{"formula": "Nb₂HgZn₂Al₂Si₂", "sg": "No. 11", "xc": "r2SCAN", "heat of formation [eV atom⁻¹]": -0.29}
{"formula": "NiPt5Sb", "sg": "P4/mmm", "xc": "r2SCAN", "calculated density [g/cm3]": 16.62, "E_hull (compound itself excluded from the hull) [meV per atom]": 27, "cohesive energy of the solid [eV atom⁻¹]": 5.27, "DOS(EF) [per eV per atom]": 0.60}
{"formula": "(112) LiFe₂Ga₄ surface", "sg": "No. 139", "xc": "r2SCAN", "remark": "perhaps lowered by a distortion", "γ_surf [J/m^2]": 1.11}
{"formula": "SrZr2O5", "sg": "P63", "xc": "r2SCAN", "heat of formation [eV atom⁻¹]": -3.53}
{"formula": "Ta6ReAu", "sg": "Pm-3", "xc": "r2SCAN", "calculated band gap Eg [eV]": 0.00}
{"formula": "Li₄Fe₃CoAs₄", "sg": "No. 111", "xc": "r2SCAN", "calculated density [g/cm3]": 4.98, "E_hull (compound itself excluded from the hull) [meV per atom]": 23, "cohesive energy of the solid [eV atom⁻¹]": 3.52}
{"formula": "WMoO₄", "sg": "No. 65", "xc": "r²SCAN+U", "net magnetization [Bohr magnetons per atom]": 0.67}
{"formula": "NaNbO3", "sg": "P63/mmc", "xc": "r2SCAN", "net magnetization [Bohr magnetons per atom]": 0.00}
{"formula": "Au₂HfO₅", "sg": "No. 2", "xc": "r2SCAN", "mean atomic volume [Å³/atom]": 13.1}
{"formula": "MgBeS2", "sg": "P3m1", "xc": "r²SCAN+rVV10", "heat of formation [eV atom⁻¹]": -1.29}
{"formula": "Mn₁₃Ir₇", "sg": "No. 83", "xc": "r2SCAN", "largest local moment [μ_B]": 3.71, "saturation magnetization [T]": 0.49, "magnitude of the spin polarization at the Fermi level [%]": 36, "energy gain of the FM state over the most stable alternative spin configuration [meV per magnetic atom]": -390}
{"formula": "La3Al7", "sg": "Cmcm", "xc": "r2SCAN", "heat of formation [eV atom⁻¹]": -0.50}
{"formula": "Cs₄TeS₅", "sg": "No. 11", "xc": "HSE06", "calculated min. direct gap [eV]": 2.40, "calculated E_gap with SO coupling [eV]": 2.36}
{"formula": "orthorhombic magnesium germanium nitride", "sg": "No. 33", "xc": "HSE06", "calculated min. direct gap [eV]": 4.18, "calculated E_gap with SO coupling [eV]": 4.18, "observed": "MgGeN2 (Pna21): band gap = 4.28 eV (film, optical transmittance)"}
{"formula": "C26H22O2N6S16", "sg": "P-1", "case": "gap: HSE06, wavelength: 589, thickness: 500", "xc": "r²SCAN with independent particles and HSE06's gap, where absorption reaches 1 per μm", "remark": "by direct transitions alone, 1.86 eV above the indirect gap", "absorption onset (α = 1 μm⁻¹) [eV]": 2.84}
{"formula": "Gd₂NF₃", "sg": "No. 72", "xc": "r2SCAN", "largest local moment [μ_B]": 6.83, "saturation magnetization [T]": 0.00, "energy gain of the FM state over the most stable alternative spin configuration [meV per magnetic atom]": -3}